Computed values

Task: estimate the rSCAN result for GaTa (space group Cmmm).
Answer: cell volume per atom 16.4 Å3/atom

Task: estimate the PBE+D4 result for In3N2As (space group Imm2).
Answer: cell volume per atom 19.4 Å3/atom

Task: estimate the r2SCAN result for ordered Hf0.75Ti0.25N (space group Pm-3m, cubic) (+0.5% uniaxial strain along [111]).
Answer: cell volume per atom 11.1 Å3/atom

When Na (Im-3m) at ambient pressure is measured, the volume is 37.71 Å³/atom (5 K, diffraction).
Task: estimate the EAM (force field) result for bcc elemental sodium (at 6 GPa).
Answer: cell volume per atom 25.7 Å3/atom

Task: estimate the rev-vdW-DF2 result for Pb2AlPd3Br2 (space group Imm2, orthorhombic) (at 3 GPa).
Answer: cell volume per atom 22.4 Å3/atom

Task: estimate the PBE result for MnFe4B2P (space group I4/mcm).
Answer: cell volume per atom 9.6 Å3/atom

Task: estimate the LDA result for SbVBr8 (space group P2, monoclinic).
Answer: cell volume per atom 28.3 Å3/atom

Q: What does PBEsol give for Ir2Si (space group P6_3/mmc, hexagonal)?
A: The cell volume per atom is 13.5 Å3/atom.

Q: What does PBEsol give for Zr2TaP3 (space group I4/mmm, tetragonal)?
A: The cell volume per atom is 17.1 Å3/atom.

Q: What does vdW-DF-C09 give for InGaAsBi (space group Cm)?
A: The cell volume per atom is 30.4 Å3/atom.

When OsCaBa2O6 (Fm-3m) is measured, the volume is 14.60 Å³/atom (diffraction).
Q: What does MACE-MPA-0 (machine-learned potential) give for OsCaBa2O6 (space group Fm-3m, cubic)?
A: The cell volume per atom is 15.1 Å3/atom.

Q: What does SCAN give for Ga2NbTi (space group Pmmm, orthorhombic) (-2.25% biaxial strain in the (001) plane)?
A: The cell volume per atom is 15.3 Å3/atom.